How well do first-principles methods describe WOCl4 (I4)?

Density: calculated: rev-vdW-DF2 4.04 g/cm³; r2SCAN 3.75 g/cm³; r²SCAN+D4 3.97 g/cm³; r²SCAN+U+rVV10 4.08 g/cm³; r²SCAN+rVV10 4.09 g/cm³ | measured: 3.95 g/cm³ (tetragonal); 3.971 g/cm³ (tetragonal, X-ray density)
Volume: calculated: PBE 30.93 Å³/atom; PBEsol 25.18 Å³/atom; MS2 26.6 Å³/atom; rVV10 23.14 Å³/atom; r²SCAN0 25.55 Å³/atom; HSE06 29.85 Å³/atom; revPBE 51.57 Å³/atom; rev-vdW-DF2 23.39 Å³/atom; PBE0 30.72 Å³/atom; PBE+U 31.28 Å³/atom; LDA 21.05 Å³/atom; SCAN 24.88 Å³/atom; PET-OMATPES (a learned potential that was trained on r²SCAN), at its own relaxed structure and not DFT's 25.55 Å³/atom; r2SCAN 25.24 Å³/atom | measured: 23.94 Å³/atom (diffraction)
Formation energy: calculated: r2SCAN -1.39 eV/atom; PET-MAD (a learned potential that was trained on r²SCAN), at its own relaxed structure and not DFT's -1.392 eV/atom; PBE0 -1.222 eV/atom; vdW-DF3-opt2 -1.391 eV/atom; r²SCAN+rVV10 -1.439 eV/atom; vdW-DF2 -1.502 eV/atom; HSE06 -1.221 eV/atom; BEEF-vdW, with its ensemble's spread -1.324 eV/atom; LDA -1.437 eV/atom; r²SCAN+rVV10, corrected for spin-orbit coupling -1.43 eV/atom; PET-OMATPES (a learned potential that was trained on r²SCAN), at its own relaxed structure and not DFT's -1.361 eV/atom; PBE -1.253 eV/atom; r²SCANh -1.358 eV/atom; PBEsol -1.261 eV/atom | measured: -671.11 kJ/mol, or -1.1593 eV/atom (formation enthalpy, single crystal, 298.15 K, solution calorimetry); -671.1 kJ/mol, or -1.159 eV/atom (formation enthalpy, tetragonal, 298 K); -671 kJ/mol, or -1.16 eV/atom (formation enthalpy, 298 K)
Lattice constant a: calculated: PBE+U 9.72 Å; LAK 8.457 Å; MS2 9.023 Å; PBE0 9.606 Å; PBE 9.645 Å; LDA 8.16 Å; HSE06 9.478 Å; rVV10 8.393 Å; r²SCAN0 8.813 Å; SCAN 8.706 Å; r2SCAN 8.777 Å; PBEsol 8.822 Å; HSEsol 8.928 Å; vdW-DF2 8.679 Å | measured: 8.463 Å (tetragonal, X-ray powder diffraction)
Lattice constant c: calculated: PBE0 3.995 Å; optB86b-vdW 3.896 Å; LDA 3.815 Å; MS2 3.92 Å; optB88-vdW 3.905 Å; PBE 3.988 Å; vdW-DF-cx 3.89 Å; r²SCAN+rVV10 3.9 Å; HSEsol 3.902 Å; HSE06 3.988 Å; r2SCAN 3.931 Å; rVV10 3.933 Å; PBEsol 3.881 Å; r²SCAN0 3.948 Å | measured: 3.995 Å (crystal structure determination)